crystal & symmetry & case & theory & result & experiment \\
\hline
Si$_{2}$GeO$_{6}$ & No. 5 & - & HSEsol & computed minimum direct band gap 6.795 eV & - \\
KCN & No. 9 & at 2 GPa & DD-PBE0 & computed minimum direct band gap 9.460 eV; median optical transition energy E$_{med}$ 15.51 eV & - \\
SiO2 & P6322 & -1.6% uniaxial strain along [0001] & RS-DDH & computed minimum direct band gap 9.987 eV & unstrained SiO2 (P42/mnm): optical gap = 8.75 eV (single crystal, 290 K, optical absorption threshold) \\
AuCuCs$_{2}$Cl$_{2}$Br$_{4}$ & No. 139 & -1% uniaxial strain along [100] & DFT-HSE06 & computed minimum direct band gap 1.318 eV; strain-induced change in total energy 0.131 meV atom⁻¹; uniaxial tensile stress (negative in compression) -0.087 GPa & - \\
C$_{3}$H$_{3}$N$_{7}$O$_{3}$ & No. 2 & - & r²SCAN+D4 & computed minimum direct band gap 3.477 eV & - \\
Pb2Sn2STe3 & P4mm & - & DFT-HSE06 & computed minimum direct band gap 0.239 eV; median optical transition energy E$_{med}$ 2.274 eV & - \\
Hg$_{7}$MgS$_{4}$Se$_{4}$ & No. 156 & - & TASK & computed minimum direct band gap 0.283 eV & - \\
MgZn4S3Se2 & R3m & - & DFT-PBEsol & computed minimum direct band gap 1.435 eV & - \\
C$_{2}$H$_{6}$Hg$_{2}$O$_{6}$S$_{2}$ & No. 15 & at 3 GPa & HSE06+D3(BJ) & computed minimum direct band gap 4.318 eV; hole conductivity effective mass (directional harmonic mean) 1.088 m_e & - \\
BiAlCd$_{2}$O$_{6}$ & No. 146 & on the lattice of Cd2GaBiO6 & r²SCAN0 & computed minimum direct band gap 2.704 eV & - \\
TiHfSr$_{3}$O$_{7}$ & No. 107 & +0.75% biaxial strain in the (110) plane & PBE0 & computed minimum direct band gap 4.312 eV & - \\
PtSi$_{2}$O$_{4}$ & No. 14 & - & GW (G₀W₀@HSE06) & computed minimum direct band gap 3.182 eV; median optical transition energy E$_{med}$ 9.788 eV & - \\
CaSrGeO$_{4}$ & No. 63 & - & DFT-HSE06 & computed minimum direct band gap 4.719 eV & - \\
MoCa$_{2}$O$_{5}$ & No. 5 & -2.25% biaxial strain in the (001) plane & DFT (LDA) & computed minimum direct band gap 3.082 eV & - \\
SbAs$_{3}$Se$_{6}$ & No. 11 & +1.6% uniaxial strain along [100] & MN15 & computed minimum direct band gap 2.525 eV & - \\
Hg$_{4}$BeS$_{5}$ & No. 156 & - & DFT-HSE06 & computed minimum direct band gap 0.665 eV & - \\
Ge2ZnO2Cl2 & C2/m & - & r²SCAN+rVV10 & computed minimum direct band gap 2.893 eV & - \\
Al$_{5}$InP$_{2}$As$_{4}$ & No. 8 & - & DFT-PBEsol & computed minimum direct band gap 1.477 eV & - \\
Be$_{4}$CdZn$_{2}$STe$_{6}$ & No. 8 & - & EV93 & computed minimum direct band gap 2.066 eV & - \\
C4H20B4Cl2N2O6 & P-1 & +0.8% uniaxial strain along [010] & GW (G₀W₀@r²SCAN) & computed minimum direct band gap 7.218 eV & - \\
BiAgTe$_{2}$ & No. 160 & - & GW (G₀W₀@HSE06) & computed minimum direct band gap 1.185 eV & BiAgTe2 (rocksalt (B1), Fm-3m): band gap = 0.3 eV \\
CSe$_{2}$ & No. 136 & - & r²SCAN+rVV10 & computed minimum direct band gap 2.401 eV & - \\
Ga$_{2}$HfF$_{8}$ & No. 12 & - & GW (G₀W₀@r²SCAN) & computed minimum direct band gap 7.323 eV & - \\
HfPbS$_{3}$ & No. 221 & - & DFT-HSE06 & computed minimum direct band gap 1.668 eV & - \\
TiZrSe$_{6}$ & No. 2 & - & BEEF-vdW & computed minimum direct band gap 0.391 eV & - \\
Mo$_{2}$SSe$_{3}$ & No. 156 & +3% biaxial strain in the (0001) plane, other dimensions held & DFT (LDA) & computed minimum direct band gap 0.862 eV & - \\
ilmenite CdSnO3 & R-3 & -2.4% uniaxial strain along [1-100] & GW (G₀W₀@HSE06) & computed minimum direct band gap 3.194 eV & unstrained CdSnO3 (ilmenite, R-3): band gap = 3.07 eV \\
BeCdMg$_{4}$S$_{6}$ & No. 10 & - & DFT-HSE06 & computed minimum direct band gap 3.114 eV; hole conductivity effective mass (directional harmonic mean) 0.653 m_e & - \\
Cd3Mg2Se4Te & Imm2 & - & evGW0@PBEsol & computed minimum direct band gap 1.736 eV & - \\
CdCu$_{2}$O$_{4}$ & No. 88 & - & vdW-DF-cx & computed minimum direct band gap 0.295 eV & - \\
In$_{4}$Ge$_{4}$Te$_{3}$S & No. 6 & - & HSE06+D3(BJ) & computed minimum direct band gap 0.445 eV & - \\
BS & Fmm2 & - & HSE06+D3 & computed minimum direct band gap 4.350 eV & - \\